{"formula": "InGaNAs", "sg": "Cm", "xc": "r2SCAN meta-GGA", "mean atomic volume [Å3/atom]": 19}
{"formula": "WP", "sg": "P-6m2", "xc": "DFT (PBEsol)", "mean atomic volume [Å3/atom]": 14, "experiment": "WP (Pnma): volume = 14.39 Å³/atom (diffraction)"}
{"formula": "FeCo4NiPd2", "sg": "#8", "xc": "EAM (force field)", "mean atomic volume [Å3/atom]": 12}
{"formula": "PrIrGe", "sg": "#62", "xc": "DFT (PBEsol)", "mean atomic volume [Å3/atom]": 19}
{"formula": "Rb2Se5", "sg": "#12", "xc": "PET-OMat-S+D3(BJ) (machine-learned potential)", "mean atomic volume [Å3/atom]": 30, "experiment": "Rb2Se5 (P212121): volume = 32.22 Å³/atom (diffraction)"}
{"formula": "Hf2TiS2Se4", "sg": "#2", "xc": "r2SCAN+D3(BJ)", "mean atomic volume [Å3/atom]": 23}
{"formula": "TiTa2C2", "sg": "C2/c", "xc": "r2SCAN meta-GGA", "mean atomic volume [Å3/atom]": 13}
{"formula": "Al2SiS", "sg": "#122", "xc": "r2SCAN meta-GGA", "mean atomic volume [Å3/atom]": 22}
{"formula": "Hf3Ti2S5Se5", "sg": "#8", "xc": "rVV10", "mean atomic volume [Å3/atom]": 23}
{"formula": "K2AgAuS2", "sg": "#38", "xc": "DFT (PBEsol)", "mean atomic volume [Å3/atom]": 24}
{"formula": "Cd3ZnSSe3", "sg": "#38", "xc": "Stillinger-Weber (force field)", "mean atomic volume [Å3/atom]": 26}
{"formula": "Y2Ni2Al3Ga", "sg": "#8", "xc": "r2SCAN+rVV10", "mean atomic volume [Å3/atom]": 17}
{"formula": "Hf2ZrNi", "sg": "#123", "xc": "r2SCAN meta-GGA", "mean atomic volume [Å3/atom]": 19}
{"formula": "Fe5Rh", "sg": "#12", "xc": "r2SCAN meta-GGA", "mean atomic volume [Å3/atom]": 12}
{"formula": "Cd3HgO4", "sg": "#31", "xc": "DFT (PBEsol)", "mean atomic volume [Å3/atom]": 16}
{"formula": "BaMgAsH", "sg": "#129", "xc": "DFT (PBEsol)", "mean atomic volume [Å3/atom]": 22}